Zr3NbSe6Te2 (P3m1); rev-vdW-DF2; formation enthalpy: -0.99 eV/atom
Ce3FeSn (Pm-3m); MVS; electronic density of states near the Fermi level (within about 0.2 eV): 2.381 states/eV per atom; degree of spin polarisation around EF: 68.00 %; maximum spin magnetic moment on a single atom: 0.766 μ_B
C (Fd-3m); RPA@r²SCAN; ΔE (vs. C2/m phase): -237.2 meV per atom
K2Hf2O5 (C2/m); DFT-r2SCAN (remark: doubtful: two programs disagree under PBEsol); extinction coefficient at 193 nm: 0.375
PdCo (Pmma), biaxially strained by +1.5% in the (001) plane; DFT-PBEsol; lattice parameter a: 4.286 Å; unit-cell parameter b: 2.676 Å; lattice constant c: 4.493 Å; ρ: 10.66 g/cm3; mean nearest-neighbor separation: 2.559 Å; minimum first-shell coordination distance d_min of Co: 2.559 Å
ScCuRbF6 (P312), in the unit cell of RbCuAlF6; DFT-PBEsol; degree of spin polarisation around EF: -100 %; maximum spin magnetic moment on a single atom: 0.742 μ_B
Fr3YLu2S6 (C2/m), at 4 GPa; DFT-PBEsol; V/N: 25.9 Å³/atom
Fe5Si (P-62m); PBEsol+DMFT; largest paramagnetic-state d-shell local moment at long times: 0.784 μ_B; largest unscreened (instantaneous) d-shell local moment: 1.920 μ_B; quasi-particle mass in units of the bare band mass: 2.043
La3Se4 (R-3m); rVV10; formation enthalpy: -1.89 eV/atom [experimental value: La3Se4 (I-43d): formation enthalpy = -1340 kJ/mol (298 K)]
Ti5Ta3 (R32); LAK; computed E_gap: 0.00 eV
CrAlZr6O2 (Amm2); DFT-HSE06; electronic density of states near the Fermi level (within about 0.2 eV): 0.510 states/eV per atom
Al3Ga2PAs4 (Imm2), in the unit cell of In2Al3PAs4; GW (G₀W₀@r²SCAN); computed E_gap: 1.80 eV
Zr3MgN4 (Pm-3m); PET-OMat-S (machine-learned potential); bulk modulus B0: 224 GPa
Ti2CuSb3 (P-4m2), +1.8% [100]/[001] shear strain; DFT-HSE06; electronic density of states near the Fermi level (within about 0.2 eV): 0.382 states/eV per atom
MgPb2Se3 (Immm); DD-r²SCANH; computed E_gap: 1.14 eV
Nb2RuCu3 (P63/mmc), on the lattice of Nb2RuAl3; DFT (LDA); electronic density of states near the Fermi level (within about 0.4 eV): 1.242 states/eV per atom
PdCaAs (P-6m2); sX-LDA; V/N: 20.3 Å³/atom
HgPbCs2Cl6 (Fm-3m); DFT-PBEsol; harmonic mean of the directional hole effective masses: 0.448 m₀
Ba2Pd3O5 (Cmmm), at 20 GPa; DFT-PBEsol; V/N: 13.2 Å³/atom
VCuCd2 (P4/mmm); DFT (LDA); V/N: 15.6 Å³/atom
CuIr2Zr3 (Cmmm); PET-OMAD-S (machine-learned potential); V/N: 17.2 Å³/atom
BiSnK (P63mc); DFT-PBEsol (remark: doubtful); static dielectric constant κ: 19.4
In2BaTe4 (I422); DFT-r2SCAN; formation enthalpy: -0.97 eV/atom
chalcopyrite GaAgSe2; DFT-r2SCAN; harmonic mean of the directional hole effective masses: 0.245 m₀